DFT results

At the PET-MAD-S 1.6 (machine-learned potential) level, Zr4V4SiGe3 (space group I4mm) shows a bulk modulus B of 135 GPa.

According to r2SCAN+D4, AgZn₂AlS₃O (space group Cm) has an E_f of -1.17 eV atom⁻¹.

At the SOGGA level, BaSi₂ (space group P6₃mc) shows a D(E) averaged from about 0.2 eV below to about 0.2 eV above EF of 0.221 states/eV per atom.

According to GFN1-xTB (tight binding), ZrSnPt₃Se₁₀ (space group P3m1) (remark: doubtful: it relaxed to a cell whose proportions differ from the given one's by over 8%) has a lowest optical-branch frequency at the BZ center (negative for an imaginary mode) of -111.4 cm⁻¹.

According to SevenNet-0 (machine-learned potential), LaC₃O₆H₃ (space group R3m) has a cell volume per atom of 11.0 Å3/atom.

According to r²SCAN, Na₂MgGeSe₄ (space group I4̄) (at 1 GPa) has a cell volume per atom of 26.1 Å3/atom.

According to N12, NbAs₂ (space group C2/m) has a cell volume per atom of 17.2 Å3/atom. Experiment gives it a volume of 18.01 Å³/atom (295 K, diffraction).

According to rMS-RPBEl, Sn2PtS4Se2 (space group C2/m) has an electron band mass of 0.36 mₑ.